Crystal & Symmetry & Case & Functional & Remark & Result & lab value \\
\hline
Ca$_{2}$C$_{2}$At & C2/c, No. 15 & - & SG4 & doubtful: it includes the strain energy of another functional's geometry & formation energy -0.44 eV per atom & - \\
Pb$_{2}$FeBiO$_{6}$(010) slab & C2/m, No. 12 & thickness t = 11.3 Å & r2SCAN & not the ground state & mean distance to the nearest neighbour 1.999 Å; distance between the film's outermost nuclei 10.86 Å; shortest distance between two atoms 1.658 Å & - \\
TiBiAl$_{2}$O$_{6}$ & R3, No. 146 & $\mathrm{Hf_{Ti}}$ center, on 1 of 4 sublattice sites & r2SCAN & - & lattice constant a 5.218 Å; lattice constant c 13.26 Å; mean distance from the doped site to its 6 nearest neighbours 2.127 Å; change in volume per atom 0.938 % & - \\
cupric oxide (CuO) & P4$_{2}$/mmc, No. 131 & $\mathrm{Br_{O}}$ center, on 1 of 16 sublattice sites & r2SCAN & - & lattice constant a 2.943 Å; lattice constant c 5.216 Å; mean distance from the doped site to its 4 nearest neighbours 2.307 Å; change in volume per atom 5.256 % & - \\
Mg13Mn & C2/m & (110) surface, 14.2 Å film & HSE06 & not the ground state; doubtful & spin polarisation near the Fermi level -1.80 % & - \\
CoSb2-type rhodium diphosphide(100) slab & - & thickness t = 15.8 Å & r2SCAN & - & electron affinity 5.21 eV & - \\
Hf$_{3}$Pt$_{2}$Se$_{10}$ & C2/m, No. 12 & $\mathrm{I_{Se}}$ center (site 5 of 5), x_I = 10% & r2SCAN+D3(BJ) & - & lattice constant a 13.70 Å; lattice constant b 3.772 Å; lattice constant c 14.42 Å; mean distance from the doped site to its 3 nearest neighbours 2.892 Å; change in volume per atom 2.530 % & - \\
Ag2SbS3 & Imm2 & (010) surface, 11.8 Å film & r2SCAN+SOC & doubtful: it includes the strain energy of another functional's geometry & surface energy 0.27 J/m² & - \\
α-molybdenum digermanide & - & - & r2SCAN & - & volume 15.7 Å³ per atom & volume = 15.65 Å³/atom (diffraction) \\
Pb$_{3}$SnSe$_{2}$Te$_{2}$ & Cm, No. 8 & - & r2SCAN+rVV10+SOC & doubtful: it includes the strain energy of another functional's geometry & formation energy -0.44 eV per atom & - \\
Hf4InGaN2 & P-6m2 & As substituting for N, 1 in 8 & PBEsol & - & density of states within about 0.4 eV of the Fermi level 0.339 states/eV per atom & - \\
K$_{2}$H$_{6}$SnO$_{6}$ & R$\bar{3}$, No. 148 & neutral $\mathrm{V_{H}}$ center, 60-site supercell & HSE06 & - & calculated widest gap near the Fermi level 3.417 eV; calculated gap between filled and empty levels 3.417 eV; net spin moment of the cell 1 μB; largest spin moment on one atom 0.816 μB & - \\